Calculated properties

* copper gallium chloride (CuGaCl4) (No. 112): the Bethe-Salpeter equation (on r²SCAN's bands) BSE-calculated electron–hole binding energy of the lowest-lying spin-singlet exciton 0.727 eV, energy separation from S1 to the first bright excitonic state 0.000 meV, splitting between the lowest singlet and the first non-dark singlet 0.000 meV, total oscillator strength density of the lowest-lying bright exciton 0.31 per nm³, first bright exciton's oscillator strength in its most strongly absorbed polarisation 0.9 per nm³, exciton singlet–triplet splitting 96.5 meV
* columbite MgNb2O6: HSE06 computed electronic band gap 5.3 eV [lab value: optical gap = 4.2 eV (single crystal, 15 K, optical absorption edge)]
* indium bromide (InBr) (No. 63): r2SCAN volume per atom 33 A^3/atom [lab value: volume = 32.67 Å³/atom (diffraction)]
* CaBePH (P3m1): HSE06 computed smallest direct band-gap energy Eg,dir 3.05 eV, crystal density 2.50 g/cm^3, E_compound − E_competing phases -92 meV atom⁻¹
* tetragonal Na3PS4 (No. 114): r2SCAN crystal density 2.22 g/cm^3, E_compound − E_competing phases -46 meV atom⁻¹, cohesive energy 3.36 eV atom⁻¹ [lab value: Na3PS4 (cubic, I-43m): density = 2.2 g/cm³ (approximate value)]
* KCoTiO4 (P21/m): HSE06 computed electronic band gap 3.8 eV
* nickel platinum germanide (Ni2PtGe) (No. 140): r2SCAN formation energy from the elements -0.3 eV atom⁻¹
* ordered Cs0.5Li2.5Sb (No. 166): r2SCAN formation energy from the elements -0.7 eV atom⁻¹
* YThSe2 (R-3m), wavelength: 633, thickness: 10: PBEsol smallest principal value of ħω_p 5.53 eV, optical reflectivity at a wavelength of 633 nm 59 %, plasmonic FOM (−Re ε/Im ε) at 633 nm 0.92, lightness in CIE L*a*b* colour space 72, a* 10, yellowness (b*) 12
* tetragonal BiOCl (P4/nmm): r2SCAN computed electronic band gap 3.0 eV [lab value: band gap = 3.46 eV (298 K, indirect, optical absorption)]
* LiLuPt2 intermetallic (No. 225): r2SCAN crystal density 14.01 g/cm^3, E_compound − E_competing phases 28 meV atom⁻¹, cohesive energy 5.31 eV atom⁻¹, Fermi-level density of states 0.32 per eV per atom
* lithium aluminum sulfide (LiAlS2) (No. 33), wavelength: 1064: crystal optics for second-harmonic generation (r²SCAN's bands, shifted to HSE06's gap) Δn(1064 nm) 0.032, min. phase-matched λ2ω 661 nm